Computed values

Sc4TiAs5 (I4/m)
functional: r2SCAN meta-GGA
(ρλ)_max (worst transport axis): 27.5 ×10⁻¹⁶ Ω m²

Ca2Ga3Sn (Cm)
functional: r2SCAN meta-GGA
ε″ (interband, 3 eV): 18
ε″ (interband, 5 eV): 4.7

orthorhombic copper(II) sulphide
functional: r2SCAN meta-GGA
ħω_p (intraband, unscreened): 3.42 eV
lowest bare plasma energy over all polarisations: 1.38 eV
position of the lowest plasmon resonance: 1.79 eV
width of the transparency window above the plasmon: 0.54 eV
solar absorptivity of the opaque material: 60 %
daylight transmittance of a 10 nm film: 70 %
experiment: CuS (P63/mmc): plasma energy 4.5 eV (nanostructure, Drude fit)

Zr5Mn4Ni (P4/mmm)
functional: r2SCAN meta-GGA
average volume per atom: 18.3 Å^3/atom

Ba2AgSbO6 (I4/m)
functional: r2SCAN meta-GGA
me* (∥ ab): 2.7 m_0
c-axis electron effective mass: 3.1 m_0

LaRuAl (Pnma)
functional: r2SCAN meta-GGA
D(EF): 0.56 per eV per atom

CdIn4P4Se (R3m)
functional: r2SCAN+rVV10
elastic stiffness C11: 113 GPa
elastic stiffness C12: 46.7 GPa
elastic stiffness C13: 40.3 GPa
elastic stiffness C33: 122 GPa
elastic stiffness C44: 24.3 GPa
elastic stiffness C14: -9.8 GPa

KErP4O12 (P21)
functional: r2SCAN meta-GGA
electron effective mass at 9° from the normal to the bc plane: 0.51 m_0
effective electron mass in the b direction: 0.54 m_0
effective electron mass at 9° to the c direction: 0.56 m_0